Computed values

formula; space group; system; functional; remark; result; experiment
ZnHfO3; R-3; -; r²SCAN; -; mean electron mass 0.41 m_e; -
MgSiO3; C2/m, monoclinic; +1.6% biaxial strain in the (001) plane; rigid-ion Morse (force field); -; volume 10.4 Å³/atom; unstrained MgSiO3 (Pbca): volume = 10.42 Å³/atom (diffraction)
Li5GaO4; P2/m, monoclinic; -; G0W0+BSE; -; "binding energy of the lowest direct exciton 0.819 eV; energy of the lowest bright exciton 5.726 eV; refractive index at 589 nm with excitons 1.810"; -
Ta2WSi6; C222, orthorhombic; -; r²SCAN; -; "electron-phonon coupling constant λ 0.329; electrons' mean free path at 300 K 8.175 nm"; -
Zr2PdCu; P4/mmm, tetragonal; -; r²SCAN; -; volume 17.9 Å³/atom; -
SrRu2P2; I4/mmm; -; PBEsol+DMFT; -; "largest lasting moment of a d shell in the paramagnet 0.072 μB; largest instantaneous moment of a d shell 1.426 μB; mass enhancement of the quasiparticles 1.081"; -
Mg3In2Se6; R3, rhombohedral; -; PET-OMat-S+D3(BJ) (machine-learned potential); -; volume 27.4 Å³/atom; -
SnGe4Si; Cm, monoclinic; -; r²SCAN; -; volume 24.2 Å³/atom; -
BaZnAsF; P4/nmm, tetragonal; on the lattice of SrZnAsF; DD-RSH-CAM; -; calculated smallest direct gap 1.423 eV; -
MoSnPt2Se8; P2/m, monoclinic; -; rVV10; -; volume 23.3 Å³/atom; -
BeSiSb2; I-42d; -; LDA; without LO-TO splitting; top optical phonon 521 cm-1; -
Mg2AsH; R-3m; -; GGA-PBEsol; -; calculated band gap 1.71 eV; -
BeZn3STe3; R3m, rhombohedral; -; LDA; -; calculated band gap 1.19 eV; -
BiCrF6; R-3, rhombohedral; -; r2SCAN+rVV10; -; largest spin moment on one atom 2.543 μB; -
ZnPbO3; R32, rhombohedral; -; PET-OMAD-S (machine-learned potential); -; "mean lattice thermal conductivity at 300 K 2.991 W/(m K); lattice thermal conductivity across the c axis at 300 K 2.975 W/(m K); lattice thermal conductivity along the c axis at 300 K 3.023 W/(m K); mean lattice thermal conductivity at 300 K with a single isotope of each element 2.998 W/(m K)"; -
BaMg3La2; P4/mmm, tetragonal; -1.5% uniaxial strain along [110]; PET-OMAD-S (machine-learned potential); -; lowest optical phonon at the zone centre (negative if imaginary) 53.41 cm⁻¹; -